ordered GaP0.6As0.4 [R3m] by GFN1-xTB (tight binding) → average volume per atom 23.0 Å³/atom
LiAg [P3m1], uniaxially strained by +3% along [11-20] by SCAN → DOS near E_F (about ±0.2 eV) 0.323 states/eV per atom, average band velocity magnitude at E_F 10.00 10⁵ m/s
ScNiZn2 [Fm-3m], keeping the TiNiZn2 lattice by PW91 → net magnetic moment μ 0.00 μB/atom
Ni3Au3Sn2 [Pm], (001) biaxial strain, ε = +0.5% by DFT (PBE) → ΔE vs. the undeformed cell 0.351 meV per atom, mean in-plane stress (negative in compression) 0.470 GPa
PtPd2IrSi4 [Pm] by MACE-MPA-0 (machine-learned potential) → bulk modulus 168 GPa
europium monotelluride [Fm-3m], uniaxially strained by -1% along [111] by DFT (PBEsol) → average volume per atom 32.2 Å³/atom [experiment: unstrained EuTe (Fm-3m): volume 35.68 Å³/atom (diffraction)]
CoPt3Ni2 [C2/m], +0.75% biaxial strain in the (001) plane by EAM (force field) → average volume per atom 12.8 Å³/atom
YScIn2N4 [Pmm2] by optB88-vdW → effective mass of electrons 0.19 m₀
CsAuSe [Cmcm] by DFT (r2SCAN) → effective mass of electrons 0.37 m₀
ordered Ge0.5Si0.5O2 [C2], uniaxially strained by +3% along [001] by rigid-ion Morse (force field) → average volume per atom 19.3 Å³/atom
SnSi11 [Cm] by DFT (PBE) (remark: doubtful: the gap is so narrow that the bands may be inverted) → hole effective mass m_h* harmonically averaged over directions 0.214 m₀
beta-trigermanium tetranitride [P6_3/m], (0001) biaxial strain, ε = -1% by DFT (PBE) → mean in-plane stress (negative in compression) -3.958 GPa
GaAlBN3 [Cmcm] by r²SCAN+rVV10 (remark: doubtful: it includes the strain energy of another functional's geometry) → E_form -0.81 eV per atom
NbCoAl [Amm2], uniaxial ε_[010] = +1%, ε_⊥ = 0 by DFT (PBE) → DOS near E_F (about ±0.4 eV) 0.946 states/eV per atom
SrCaH4 [Pmn21] by PET-OMat-S (machine-learned potential) → average volume per atom 13.4 Å³/atom
HfMoN2 [P-3m1] by DFT (PBE) (remark: doubtful) → DOS near E_F (about ±0.2 eV) 0.286 states/eV per atom
β-trisilicon tetranitride, starting from the P63 structure by PBE0@PBE → calculated smallest valence-to-conduction band gap at the same k-point 6.744 eV [experiment: Si3N4 (c (cubic), Fd-3m): band gap 4.8 eV]
GaAl2 [C2/c], at 16 GPa by DFT (PBE) → DOS near E_F (about ±0.2 eV) 0.345 states/eV per atom
Ge4SSe2Te [Pm], +0.5% uniaxial strain along [010] by rev-vdW-DF2 (remark: doubtful) → effective mass of electrons 0.24 m₀
MgCd2ZnS4 [P3m1], P3m1 order with 20% unlike pairs by MACE-MPA-0 (machine-learned potential) → average volume per atom 24.0 Å³/atom
L12 Fe3Ni, uniaxially strained by +0.5% along [001] by WC → DOS near E_F (about ±0.2 eV) 1.426 states/eV per atom, average band velocity magnitude at E_F 2.565 10⁵ m/s, spin polarization near the Fermi level 21.61 %, maximum local spin moment 1.778 μB
MoGeSi [Pnma], (001) biaxial strain, ε = -1.2% by DFT (PBEsol) → cell length a 6.125 Å, length of lattice vector b 3.324 Å, unit cell dimension c 8.539 Å, theoretical density 7.514 g cm⁻³, average nearest-neighbor distance 2.522 Å, distance from germanium to the closest atom in its first coordination shell 2.496 Å
Ni3Fe5 [Cmm2], at 12 GPa by LDA (VWN) → net magnetic moment μ 1.52 μB/atom [experiment: Fe0.625Ni0.375 (alloy) at ambient pressure: saturation moment per atom 1.914 μB (2 K, mean moment, mainly fcc)]
ordered AlP0.5As0.5 [R3m] by DFT (PBEsol) → effective mass of electrons 0.31 m₀